Simulation summary

[MACE-MPA-0 (machine-learned potential)] AlO₇Si₂Y [No. 5]: bulk modulus B = 155 GPa
[GGA-PBE] NiAs-type platinum monobismuthide: electronic density of states near the Fermi level (within about 0.2 eV) = 0.455 states/eV per atom, ⟨vF⟩ = 9.007 10⁵ m/s
[LAK] PdSSe [No. 29] (remark: doubtful: the gap is so narrow that the bands may be crossed or inverted): theoretical lowest direct bandgap = 0.781 eV [measured: PdSSe (alloy, Pbca): band gap 0.65 eV]
[GGA-PBEsol] rhombohedral KNbO3 [R3m], +1% uniaxial strain along [11-20]: electron effective mass = 0.61 m₀
[GGA-PBE] CNTiW [No. 156], -3% strain applied along the [0001] axis: electronic density of states near the Fermi level (within about 0.2 eV) = 0.415 states/eV per atom, ⟨vF⟩ = 2.365 10⁵ m/s, electron spin polarization in an energy window around EF = -0.13 %, largest local spin magnetic moment μ_spin = 0.339 μ_B
[PET-OMat-S (machine-learned potential)] FeNiPdPt [No. 47]: volume per atom = 13.6 Å^3/atom
[mBJ] wurtzite cadmium(II) sulfide: directionally averaged hole effective mass (harmonic mean) = 0.585 m₀ [measured: hole mass 0.8 m_e (300 K)]
[SevenNet-l3i5 (machine-learned potential)] Bi₂FeO₆Ru [No. 146] (remark: without LO-TO splitting): top zone-centre optical mode = 529 cm^-1
[revTPSS] Si₃Ta₂Zr₃ [No. 193]: volume per atom = 17.5 Å^3/atom
[GGA-PBE] HfMnV [No. 74]: lattice parameter a = 5.035 Å, lattice constant b = 5.135 Å, lattice parameter c = 7.055 Å, density ρ = 10.36 g/cm³, mean NN distance = 2.649 Å, distance from hafnium to the closest atom in its first coordination shell = 2.911 Å
[GGA-PBE] 2H-aluminium nitride, -0.75% strain applied along the [112̄0] axis: E_strain = 0.616 meV per atom, uniaxial tensile stress (negative in compression) = -2.394 GPa
[CHGNet 0.3.0 (machine-learned potential)] BN [F-43m], +1.5% uniaxial strain along [111] (remark: without LO-TO splitting): top zone-centre optical mode = 792 cm^-1 [measured: unstrained BN (zinc blende, F-43m): highest zone-centre phonon 1055 cm⁻¹ (UV Raman)]
[DFT-LDA] BLiSe₂ [No. 156], (0001) plane strained biaxially by +1.5% (remark: without LO-TO splitting): top zone-centre optical mode = 781 cm^-1
[HSE06@PBE] hexagonal zinc(II) sulfide, uniaxial ε_[0001] = +1%, ε⊥ = 0: theoretical band gap = 3.13 eV [measured: unstrained ZnS (P63mc): band gap 3.87 eV]
[DFT-LDA] C₂SiW [No. 156]: electronic density of states near the Fermi level (within about 0.2 eV) = 0.339 states/eV per atom
[GGA-PBE] AsNb₈P₇ [No. 5]: lattice parameter a = 4.754 Å, lattice constant b = 11.46 Å, lattice parameter c = 9.505 Å, density ρ = 6.641 g/cm³, mean NN distance = 2.537 Å, conventional unit cell angle β = 90.24 degrees
[PET-OMat-S (machine-learned potential)] AuCu I, at a pressure of 3 GPa: volume per atom = 14.6 Å^3/atom [measured: AuCu (P4/mmm) at ambient pressure: volume 14.39 Å³/atom (diffraction)]
[WC] Na₃As (trisodium arsenide) [No. 194] (remark: doubtful: the gap is so narrow that the bands may be crossed or inverted): theoretical lowest direct bandgap = 0.132 eV
[GGA-PBE] AlGa₂In₃N₆ [No. 8]: electron effective mass = 0.11 m₀
[DFT-LDA] Br₄Cd₂F₂Zn [No. 123]: electron effective mass = 0.24 m₀
[WC] Cu₃In₂O₆Sc [No. 164]: electron effective mass = 0.51 m₀
[MACE-MPA-0 (machine-learned potential)] Cu₂IrNi [No. 25] (remark: without LO-TO splitting): top zone-centre optical mode = 219 cm^-1
[PBE0@PBE] Sb₂Se₂Te [No. 166]: theoretical lowest direct bandgap = 0.856 eV
[PET-MAD-S 1.6 (machine-learned potential)] Al₃Ga₂N₆Y [No. 156]: ΔHf = -1.00 eV per atom
[GGA-PBEsol] As₂Fe₂LiZn [No. 51], (001) plane strained biaxially by -1%: lattice parameter a = 5.379 Å, lattice constant b = 5.378 Å, lattice parameter c = 5.714 Å, density ρ = 6.708 g/cm³, mean NN distance = 2.398 Å, distance from arsenic to the closest atom in its first coordination shell = 2.325 Å
[DFT-LDA] SSe₇Ti₃W [No. 156], in the WMo₃SSe₇ lattice: electronic density of states near the Fermi level (within about 0.4 eV) = 0.450 states/eV per atom
[PET-OMAD-S (machine-learned potential)] NbV4Si3 [I4/mcm], +3.6% biaxial strain in the (001) plane, other dimensions held: E_strain = 47.03 meV per atom, ⟨σ∥⟩ (tension positive) = 14.33 GPa
[MACE-MPA-0 (machine-learned potential)] Fe₂Mn₉Pt [No. 123]: volume per atom = 11.8 Å^3/atom
[GGA-PBEsol] HfTiO₄ (hafnium titanate) [No. 7], (001) plane strained biaxially by -1.6%: lowest optical-branch frequency at the BZ center (negative for an imaginary mode) = 127.1 cm^-1
[GGA-PBEsol] CdHgZn2S4 [P3m1], +2.4% biaxial strain in the (0001) plane, other dimensions held: mean NN distance = 2.409 Å, distance from mercury to the closest atom in its first coordination shell = 2.541 Å, d_max from Hg to its first coordination shell = 2.547 Å
[DFT-LDA] Al₃C₅Zr₃ [No. 194]: theoretical band gap = 0.00 eV [measured: band gap 0 eV (metallic, no gap)]
[r2SCAN meta-GGA] CoMnNi₅Pd [No. 25]: electronic density of states near the Fermi level (within about 0.2 eV) = 0.818 states/eV per atom, electron spin polarization in an energy window around EF = -63.13 %, largest local spin magnetic moment μ_spin = 3.540 μ_B